Simulation summary

MnS$_6$V$_2$ (C2/m) by optB88-vdW → calculated band-gap energy 0.00 eV
HfO$_8$Zr$_3$ (P$\bar{4}$m2) by DFT (LDA) (remark: doubtful: it includes the strain energy of another functional's geometry) → E$_{form}$ -3.86 eV/atom
C15 CaPt2 (Fd-3m) by BLYP (remark: without LO-TO splitting) → ω$_{max}$(Γ) 194 1/cm
CrHfN$_2$W$_2$ (P4mm) by hybrid DFT (HSE06) (remark: doubtful: it includes the strain energy of another functional's geometry) → E$_{form}$ -0.49 eV/atom
V3GaC (Cmcm), at 3 GPa by optB88-vdW → electronic DOS in a window of about ±0.2 eV centered on the Fermi energy 0.619 states/eV per atom
GaMg$_4$Pt$_2$Sn (P$\bar{6}$m2) by LAK → R(589 nm) 49.44 %, index of refraction at 589 nm 2.884, extinction coefficient k at 589 nm 2.780, index of refraction at 193 nm 1.272, extinction coefficient k at 193 nm 1.727
Cs2FeSe2O6 (R-3m) by DFT (LDA) → maximum spin magnetic moment on a single atom 3.544 μ_B
cubic O$_3$SnTi (Pm$\bar{3}$m), Pmmm prior to relaxation by AM05 → energy relative to the P4mm phase 58.97 meV per atom
RbKSe5 (Cm) by DFT (r2SCAN) → electron effective mass 0.57 m₀
Nb$_3$S$_5$Te (P31m) by GFN1-xTB (tight binding) (remark: doubtful: it relaxed to a cell whose proportions differ from the given one's by over 8%) → mean atomic volume 16.6 A^3/atom
C$_{28}$H$_{14}$Cl$_2$N$_4$ (P$\bar{1}$), +2.25% (001) biaxial strain by rev-vdW-DF2 → mean atomic volume 11.0 A^3/atom [expt.: unstrained C28H14Cl2N4 (P-1): volume = 11.19 Å³/atom (274 K, diffraction)]
Ni$_4$Ti$_3$V (P4/mmm) by MACE-MPA-0 (machine-learned potential) (remark: without LO-TO splitting) → ω$_{max}$(Γ) 272 1/cm
C$_6$CrMo$_2$NbW$_2$ (Cm) by hybrid DFT (HSE06) → electronic DOS in a window of about ±0.4 eV centered on the Fermi energy 0.243 states/eV per atom
Pb2MgZnS4 (Pmmm), on the lattice of Pb2MgZnSe4 by hybrid DFT (HSE06) → electronic DOS in a window of about ±0.2 eV centered on the Fermi energy 0.056 states/eV per atom
C$_3$H$_3$BrO$_2$ (Cmc2$_1$) by HSE06+D3 (remark: doubtful: two programs disagree under rVV10) → a-axis length 6.429 Å [expt.: a = 6.309, b = 10.727, c = 6.391 Å (100 K, diffraction, on the paper's own axes)]
Pb$_5$S$_2$SeTe$_2$ (I4mm), 4 GPa by HSEsol → calculated band-gap energy 0.29 eV